compound, space group, case, method, volume [Å³ per atom], experimental value
Al2AsBi, "R3m, No. 160", -, PET-OMat-S (machine-learned potential), 28.3, -
ZrTiCo2Cu2In2, "P-4m2, No. 115", ε_biax = -0.8% in the (110) plane, DFT-r2SCAN, 14.9, -
B5N2P2As, R3m, -, DFT-r2SCAN, 9.8, -
Hf2NbRh6Zn3, Immm, -2.25% uniaxial strain along [010], DFT-r2SCAN, 14.9, -
PtNiSi, P42/mmc, -, DFT (LDA), 13.6, -
InSbS3, "Cmc21, No. 36", -, r²SCAN+D3(BJ), 23.7, -
CaAl3Au4, "P4/mmm, No. 123", -, BEEF-vdW, 18.7, -
Na2Mg2PBi, P4mm, -, r²SCAN+D4, 24.7, -
Cd2InN, R-3m, -, r²SCAN+SOC, 18.7, -
GeSi4C4Sn, "I-4, No. 82", "ε_[001] = -0.75%, uniaxial", DFT-r2SCAN, 13.1, -
CdGeO3, "R-3c, No. 167", -, DFT-PBEsol, 10.4, CdGeO3 (C2/c): volume 12.98 Å³/atom (diffraction)
ZrTa2W, P4/mmm, -, DFT-r2SCAN, 18.6, -
VAu5, "P2/m, No. 10", -, SevenNet-l3i5 (machine-learned potential), 17.5, -
CsCl-type RuSi, "Pm-3m, No. 221", "ε_[111] = -1.2%, uniaxial", PET-OMAD-S (machine-learned potential), 12.3, -
Hf2PdAu3, P4mm, -, DFT-r2SCAN, 17.9, -
In2TeS, "Pmn21, No. 31", "ε_[001] = +2.4%, uniaxial", DFT-PBEsol, 27.3, -
CsNaSe, "P-6m2, No. 187", -, PET-OMAD-S (machine-learned potential), 34.8, CsNaSe (P4/nmm): volume 33.56 Å³/atom (diffraction)
YHgGa2Al, F222, -, PET-OMat-S (machine-learned potential), 20.6, -
B1 CaO, -, -, AFQMC, 13.9, volume 13.91 Å³/atom (diffraction)
Ag3NO3Se, R3c, -, MACE-MPA-0 (machine-learned potential), 15.8, -
AlB2-type TaB2, P6/mmm, -, AM05, 9.0, volume 8.90 Å³/atom (diffraction)
InGaAlAs3, "Cc, No. 9", -, DFT-PBEsol, 24.4, -
La2PtSi2Ge, "Pmm2, No. 25", -, DFT-HSE06, 22.2, -
RbHS, "Cmcm, No. 63", ε_biax = -1% in the (001) plane, DFT-PBEsol, 24.5, -